Y2RhGe (space group Amm2) by DFT-r2SCAN => magnetic moment per atom 0.0 μB/atom
SnCdCs2Te4 (space group I-42m) by DFT-r2SCAN => average volume per atom 41 Å^3/atom
ZnSrPF (space group P4/nmm) by DFT-HSE06 => calculated Eg^dir 1.71 eV
Li5NCl2 (space group R-3m) by rev-vdW-DF2 => magnetic moment per atom 0.0 μB/atom
CoCaF6 (space group R-3) by r²SCAN+U+rVV10 => heat of formation -2.7 eV atom⁻¹
VTi4N4 (space group I4/m) by DFT-r2SCAN => average volume per atom 10 Å^3/atom
Pt4SeS3 (space group P-4m2) by r²SCAN+rVV10 => heat of formation -0.5 eV atom⁻¹
YSb3Se6 (space group P21/m), (001) surface by r²SCAN+rVV10 => VBM depth below vacuum 5.5 eV
tetragonal GeO2 by Boltzmann equation in the hybrid HSE06 => κC/(κP + κC) at 300 K (phonon BTE, HSE06) 0.55 %, lattice thermal conductivity anisotropy κ_max/κ_min at 300 K (HSE06) 1.64, smallest eigenvalue of the HSE06 κl tensor at 300 K 38.25 W/m-K, HSE06 average phonon linewidth-to-frequency ratio at 300 K 0.9 %, orientationally averaged κph at T = 300 K from the BTE with HSE06 force constants 46.40 W/m-K [expt.: GeO2 (P42/mnm): thermal conductivity 52.9 W/(m K) (film, 1100 nm, along c, 300 K, time-domain thermoreflectance)]
Sc6SbSe5 (space group C2/m) by DFT-PBEsol => average volume per atom 20 Å^3/atom
In2TeS2 (space group I4_1md) by DFT-HSE06 => calculated energy band gap 2.5 eV
SnGa4Sb2Se (space group I-42m), temperature: 600, bands: hse06, doping: 19 by Boltzmann transport with scattering in proportion to the density of states (r²SCAN's bands fitted to HSE06's, with spin-orbit coupling) => thermoelectric power for 10¹⁹ electrons/cm³ at 600 K in the DOS scattering model -62 μV/K, thermoelectric power for 10¹⁹ holes/cm³ at 600 K in the DOS scattering model 230 μV/K
Al12Mo (space group Im-3) by r²SCAN, with independent particles => film k at 248 nm 3.25, optical constant n of the film at a wavelength of 248 nm 1.03
C15 Rh2Ca by DFT-PBEsol => magnetic moment per atom 0.0 μB/atom
GaSI (space group Pca2_1) by r²SCAN+rVV10 => calculated Eg^dir 2.63 eV
PtTe (space group R-3m) by r²SCAN+D4 => magnetic moment per atom 0.0 μB/atom
cubic InAs (space group F-43m), (110) surface by DFT-r2SCAN => VBM depth below vacuum 5.1 eV [expt.: ionisation energy 5.42 eV ((110) face)]
Li3SbS4 (space group Pmn2_1) by DFT-r2SCAN => shear modulus 14 GPa, Young's modulus E 36 GPa
Ni7PtSi8 (space group P-1) by DFT-r2SCAN => heat of formation -0.5 eV atom⁻¹
CuCo2Ge2 (space group Pmma) by DFT-r2SCAN => average interband ε2 from 800 to 2500 nm 20.6, ⟨σ_abs⟩/V over the 700–1350 nm band for a small sphere in H₂O 6.7 μm² per μm³, ⟨σ_abs⟩/V over the 400–700 nm band for a small sphere in H₂O 15.6 μm² per μm³
ZnCd2 (space group Fm-3m) by DFT-r2SCAN => shear modulus 17 GPa, Young's modulus E 45 GPa
Mg2OS (space group Pmmn) by DFT-HSE06 => calculated Eg^dir 4.37 eV
AlCuGeSe4 (space group I-4) by r²SCAN+rVV10 => calculated energy band gap 1.3 eV [expt.: AlCuGeSe4 (tetragonal): band gap 2.25 eV]
SnRh7 (space group P4/mmm) by the Boltzmann equation for a metal (r²SCAN, scaled by Ziman's formula, with PBEsol's spin-orbit correction) => electrical resistivity due to phonon scattering at 77 K in the Ziman approximation, using r2SCAN with any correction for spin-orbit interaction 3.60 uOhm cm